Calculated properties

Within PBEsol, Ba2PtH4 (I4/mmm) is found to have a bulk modulus of 39 GPa.
Within r²SCAN, ordered W2Al0.75Ga0.25 (Immm) is found to have a mean distance from Ga to its 10 nearest neighbours of 2.768 Å.
TaNbMo3 (R3m) was studied in PBEsol, where its formation energy equals -0.14 eV per atom.
Within PBEsol, CuAuGaBO4 (I-4) is found to have a lowest optical phonon at the zone centre (negative if imaginary) of -78.12 cm⁻¹.
HgZn3S2Se2 (Cmm2) was studied in LDA, where its hole mass (harmonic mean over directions) equals 0.213 m_e.
Sr2AuO2Br (R-3m) was studied in M08-HX, where its computed smallest direct gap equals 6.208 eV.
Within HSE06, BaS (R3m) is found to have a computed band gap of 3.17 eV. As measured, BaS (Fm-3m) has a band gap of 3.81 eV (an indirect gap, at an unstated temperature).
B2 PdCu (Pm-3m) was studied in LAK, where its density of states within about 0.2 eV of the Fermi level equals 0.668 states/eV per atom and its mean Fermi velocity equals 3.806 10⁵ m/s.
ordered PbSe0.8Te0.2 (R3m) was studied in PBEsol (remark: without LO-TO splitting), where its highest zone-center phonon frequency equals 159 cm⁻¹.
PdCo8 (I4/mmm) (+1% biaxial strain in the (001) plane) was studied in MEAM (force field), where its volume equals 11.7 Å³ per atom.
Within PBEsol, RuPt2Li (P4/mmm) is found to have a resistivity at 300 K of 12.4 μΩ cm.
Within r²SCAN, WNb (P42/mmc) is found to have a density of states within about 0.2 eV of the Fermi level of 0.881 states/eV per atom.
Within LDA, PdIn2 (Fm-3m) is found to have a density of states within about 0.4 eV of the Fermi level of 0.384 states/eV per atom.
orthorhombic Ag3Sn was studied in HISS, where its computed band gap equals 0.00 eV. When it is measured, the band gap is 0 eV (a metal, no gap).
Within optB88-vdW, HfNbSn (I4mm) is found to have a volume of 20.9 Å³ per atom.
Hg2Cd2Se3Te (Pm) was studied in SevenNet-l3i5 (machine-learned potential), where its bulk modulus equals 39 GPa.
Within PET-OMat-S (machine-learned potential), Ti4PtLi (P4/mmm) (-2.4% biaxial strain in the (110) plane, other dimensions held) is found to have a lowest optical phonon at the zone centre (negative if imaginary) of 104.8 cm⁻¹.
Ba2H3Cl (P-3m1) was studied in HSE06, where its computed band gap equals 3.04 eV.
Within mTASK, BeZn3Se2STe (Cm) is found to have a computed smallest direct gap of 3.026 eV.
Within r²SCAN, TaGa2F8 (C2/m) is found to have a density of states within about 0.4 eV of the Fermi level of 0.053 states/eV per atom.
MgMoSe4 (C2/c) was studied in r²SCAN+rVV10, where its formation energy equals -0.56 eV per atom.
Within r²SCAN, ZrMo2O8 (P-3m1) is found to have a computed smallest direct gap of 3.731 eV.
HfZr2TiN4 (Cmmm) was studied in HSE06, where its computed band gap equals 0.00 eV.
Hf2ZrTiN4 (Pmmm) was studied in PBEsol, where its formation energy equals -1.95 eV per atom.
Li4CaBi2 (R-3m) was studied in PBEsol (remark: doubtful), where its mean electronic relative permittivity equals 11.97 and its long-wavelength refractive index (mean over directions) equals 3.459.
wurtzite CdS (P63mc) was studied in r²SCAN, where its lowest optical phonon at the zone centre (negative if imaginary) equals 42.00 cm⁻¹, its mean lattice thermal conductivity at 300 K equals 14.71 W/(m K), its lattice thermal conductivity across the c axis at 300 K equals 14.43 W/(m K), its lattice thermal conductivity along the c axis at 300 K equals 15.27 W/(m K) and its mean lattice thermal conductivity at 300 K with a single isotope of each element equals 15.49 W/(m K). When it is measured, the thermal conductivity is 0.2 W/(cm K) (300 K), the thermal conductivity is 14 W/(m K) (greenockite, in the basal plane) and the thermal conductivity is 16 W/(m K) (greenockite, along c).
TiOsIrAl (F-43m) was studied in r²SCAN (remark: without LO-TO splitting), where its highest zone-center phonon frequency equals 335 cm⁻¹.
Within PET-OMat-S (machine-learned potential), V2W2C3 (Imm2) is found to have a shear modulus (Hill average) of 158.5 GPa, a Young's modulus (Hill average) of 400.5 GPa, a Poisson's ratio (Hill average) of 0.263, a longitudinal speed of sound in a polycrystal of 6.677 km/s, a transverse speed of sound in a polycrystal of 3.785 km/s and an elastic Debye temperature of 566.2 K.
Within HSE06, CrC (Cmcm) is found to have a computed band gap of 0.00 eV.
Cd2Zn3S2Se3 (R3m) was studied in AM05, where its hole mass (harmonic mean over directions) equals 0.308 m_e.
Within PBEsol, InNbO4 (Cmcm) is found to have a volume of 14.8 Å³ per atom. When InNbO4 (P2/c) is measured, the volume is 11.96 Å³/atom (diffraction).
Within LDA, PbWF6 (Fm-3m) (on the lattice of CaWF6) (remark: without LO-TO splitting) is found to have a highest zone-center phonon frequency of 793 cm⁻¹.